First-principles data

DFT (PBEsol) predicts that the point defect V_N⁰ (next to 2 Ge and 2 Si) in Ge3Si3N8 in R-3m, No. 166 (28 atoms/cell) (remark: doubtful) has a calculated largest spacing between adjacent energy levels near the Fermi level of 1.012 eV.
DFT (PBE) predicts that a neutral Si-on-Ge antisite (next to 4 O) in GeSiO2S2 in C2 (24-atom cell) has a calculated largest spacing between adjacent energy levels near the Fermi level of 2.403 eV and a calculated E_gap (HOMO-LUMO) of 2.403 eV.
HSE03 gives the point defect Pb_Al (site 1 of 3) in Al3ScN4 in P3m1, No. 156 (on 1 of 12 sublattice sites) a calculated largest spacing between adjacent energy levels near the Fermi level of 1.995 eV and a calculated E_gap (HOMO-LUMO) of 0.000 eV.
HSE06@PBE predicts that HT-clinoenstatite MgSiO3 has a calculated largest spacing between adjacent energy levels near the Fermi level of 6.499 eV and a calculated E_gap (HOMO-LUMO) of 6.499 eV. As measured, MgSiO3 (enstatite, Pbca) has a band gap of 8.8 eV (300 K, normal-incidence specular reflectance).
DFT (r2SCAN) predicts that a neutral Zn vacancy in ZnO in I4/mmm (under -0.8% of biaxial strain in the (001) plane, 32-atom cell) has a calculated largest spacing between adjacent energy levels near the Fermi level of 1.579 eV and a calculated E_gap (HOMO-LUMO) of 0.000 eV. Experiment gives undoped ZnO (hexagonal) a band gap of 3.3 eV (4 K, direct).
HSEsol predicts that the point defect V_O⁰ (site 3 of 4) in ZnMg5O6 in Cmmm, No. 65 (24 atoms/cell) has a calculated largest spacing between adjacent energy levels near the Fermi level of 2.536 eV and a calculated E_gap (HOMO-LUMO) of 2.536 eV.
HSE03 predicts that a sheet of GeSSe has a calculated largest spacing between adjacent energy levels near the Fermi level of 0.579 eV and a calculated E_gap (HOMO-LUMO) of 0.579 eV.
PBE0@PBE gives Al3GaO6 in R3, No. 146 a calculated largest spacing between adjacent energy levels near the Fermi level of 7.726 eV and a calculated E_gap (HOMO-LUMO) of 7.726 eV. In experiments on Al3GaO6 (alloy, R-3c), the band gap is 7.88 eV (film, XPS energy-loss onset).
DFT (LDA) predicts that 2H-SiC has a calculated largest spacing between adjacent energy levels near the Fermi level of 2.171 eV and a calculated E_gap (HOMO-LUMO) of 2.171 eV. As measured, SiC (P63mc) has a band gap of 3.2 eV (2H).
PBE+U predicts that grattarolaite (Fe3PO7) (remark: not the ground state) has a calculated largest spacing between adjacent energy levels near the Fermi level of 1.943 eV and a calculated E_gap (HOMO-LUMO) of 1.943 eV.
DFT (PBE) predicts that the point defect Cl_O (site 1 of 2) in Rh2O3(II)-type In2O3 (on 1 of 24 sublattice sites) has a calculated largest spacing between adjacent energy levels near the Fermi level of 0.791 eV and a calculated E_gap (HOMO-LUMO) of 0.000 eV. Experimentally, undoped In2O3 (Ia-3) has a band gap of 2.61 eV.
PBE+D3(BJ) gives the point defect V_S⁰ (site 1 of 4) in MoWS4 in P-3m1, No. 164 (48 atoms/cell) a calculated largest spacing between adjacent energy levels near the Fermi level of 0.446 eV and a calculated E_gap (HOMO-LUMO) of 0.446 eV. Experiment gives undoped MoWS4 (alloy, P63/mmc) a band gap of 1.4 eV (photoluminescence at ambient conditions).
mBJ gives α-GeTe in R3m, No. 160 (remark: doubtful) a calculated largest spacing between adjacent energy levels near the Fermi level of 0.847 eV and a calculated E_gap (HOMO-LUMO) of 0.847 eV. In the lab, it shows an optical gap of 0.8 eV (crystalline, approximate absorption edge, probably Burstein-shifted above the true gap).
HSE06@PBE gives Sb substituting for Ge in Ba2ZnGe2O7 in P-421m (1 in 4) a calculated largest spacing between adjacent energy levels near the Fermi level of 2.238 eV, a calculated E_gap (HOMO-LUMO) of 1.463 eV, a net spin magnetic moment per cell of 1 μB and a maximum local spin moment of 0.143 μB.
DFT (PBE) predicts that the point defect Al_Ga⁰ (site 1 of 3) in AlGa3O6 in R3, No. 146 (40 atoms/cell) has a calculated largest spacing between adjacent energy levels near the Fermi level of 3.078 eV and a calculated E_gap (HOMO-LUMO) of 3.078 eV. Measurements on Al0.5Ga1.5O3 (alloy, monoclinic beta, C2/m) find a band gap of 5.15 eV (film, XPS energy loss onset).
PBEsol0 gives Cd3SSe2 in Cm, No. 8 a calculated largest spacing between adjacent energy levels near the Fermi level of 2.301 eV and a calculated E_gap (HOMO-LUMO) of 2.301 eV.
HSE06@PBE gives the point defect Al_Ga⁰ in Al2GaN3 in P3m1, No. 156 (biaxially strained by +2% in the (0001) plane ({111} in cubic notation), cell of 24 atoms) a calculated largest spacing between adjacent energy levels near the Fermi level of 4.109 eV and a calculated E_gap (HOMO-LUMO) of 4.109 eV. In experiments on Al2GaN3 (alloy, P63mc), the band gap is 4.87 eV (film, optical transmittance and reflectance).
HSE06@PBE predicts that the point defect P_Ga⁰ in GaP in R-3m, No. 166 (28 atoms/cell) has a calculated largest spacing between adjacent energy levels near the Fermi level of 0.768 eV and a calculated E_gap (HOMO-LUMO) of 0.366 eV. Experiment gives undoped GaP (phase not stated) a band gap of 2.26 eV (near room temperature).
DFT (PBEsol) gives the point defect V_Al⁰ (6-fold site) in theta-Al2O3 (30 atoms/cell) a calculated largest spacing between adjacent energy levels near the Fermi level of 4.669 eV and a calculated E_gap (HOMO-LUMO) of 0.000 eV. Experiment gives undoped Al2O3 (θ, C2/m) a band gap of 7.4 eV.
PBE+D3(BJ) gives the point defect V_Zn⁰ in stannite InZn2CuSe4 (32 atoms/cell) a calculated largest spacing between adjacent energy levels near the Fermi level of 0.553 eV and a calculated E_gap (HOMO-LUMO) of 0.000 eV.
AM05 predicts that a neutral F vacancy (next to 2 Co) in Na2FeCoF6 in C2/m (30-atom cell) has a calculated largest spacing between adjacent energy levels near the Fermi level of 0.442 eV and a calculated E_gap (HOMO-LUMO) of 0.000 eV.
HSE03 gives a neutral Sc vacancy (site 4 of 4) in Sc7InN8 in C2/m (32-atom cell) (remark: doubtful: the moment doesn't fit the electron count, so bands are partly filled on this k-mesh) a calculated largest spacing between adjacent energy levels near the Fermi level of 1.267 eV, a calculated E_gap (HOMO-LUMO) of 0.000 eV, a net spin magnetic moment per cell of 1.75 μB and a maximum local spin moment of 0.358 μB.
PBEsol0 predicts that Ge substituting for Si (site 1 of 3) in SnSiC2 in P3m1 (1 in 9) has a calculated largest spacing between adjacent energy levels near the Fermi level of 2.224 eV and a calculated E_gap (HOMO-LUMO) of 2.224 eV.
DFT (LDA) gives the point defect Sb_Se in trigonal Se in P3_221, No. 154 (+1.6% equibiaxial strain parallel to (0001), Sb doping level 3.7%) a calculated largest spacing between adjacent energy levels near the Fermi level of 0.213 eV and a calculated E_gap (HOMO-LUMO) of 0.000 eV. Measurements on undoped Se (hexagonal selenium, P3121) find a band gap of 1.8 eV (quoted experimental value).
HSE06@PBE gives the point defect Hf_Si⁰ in HfSiC2 in R3m, No. 160 (biaxial ε∥ = +2.25%, (0001) plane in the ordered lattice's basis, cell size 28 atoms) a calculated largest spacing between adjacent energy levels near the Fermi level of 1.757 eV and a calculated E_gap (HOMO-LUMO) of 1.757 eV.
PBEsol+D3(BJ) gives Sb substituting for C in α-cristobalite-like CO2 in P41212 (12.5% Sb) a calculated largest spacing between adjacent energy levels near the Fermi level of 2.944 eV and a calculated E_gap (HOMO-LUMO) of 0.297 eV.
hybrid DFT (HSE06) gives the point defect Mg_Li in MoLiCsO4 in F-43m, No. 216 (on 1 of 4 sublattice sites) a calculated largest spacing between adjacent energy levels near the Fermi level of 5.577 eV, a calculated E_gap (HOMO-LUMO) of 0.000 eV and a maximum local spin moment of 0.108 μB. Measurements on undoped MoLiCsO4 (F-43m) find an optical gap of 4.2 eV (single crystal, optical absorption edge).
hybrid DFT (HSE06) gives Fe substituting for Al in AlIn3N4 in P-43m (1 in 4) a calculated largest spacing between adjacent energy levels near the Fermi level of 1.251 eV, a calculated E_gap (HOMO-LUMO) of 1.251 eV, a net spin magnetic moment per cell of 5 μB and a maximum local spin moment of 4.012 μB.
HSE06@PBE gives Al2GaInO6 in R3, No. 146 a calculated largest spacing between adjacent energy levels near the Fermi level of 4.485 eV and a calculated E_gap (HOMO-LUMO) of 4.485 eV.
optB88-vdW gives a neutral Mg-on-Zn antisite in MgZnO2 in P-4m2 (32-atom cell) a calculated largest spacing between adjacent energy levels near the Fermi level of 2.311 eV and a calculated E_gap (HOMO-LUMO) of 2.311 eV. Experiment gives Mg0.5Zn0.5O (alloy) a band gap of 4.5 eV (film).
r2SCAN0 predicts that the point defect Ga_Al in AlScO3 in R3c, No. 161 (on 1 of 8 sublattice sites) has a calculated largest spacing between adjacent energy levels near the Fermi level of 7.801 eV and a calculated E_gap (HOMO-LUMO) of 7.801 eV.
DFT (PBEsol) gives Nb substituting for Mo in a sheet of ZrMo2O8 (25% Nb) (remark: doubtful: the cells may differ in a second way, such as a distortion that only some of them made, so their differences needn't come from the stated change) a calculated largest spacing between adjacent energy levels near the Fermi level of 2.903 eV and a calculated E_gap (HOMO-LUMO) of 0.145 eV.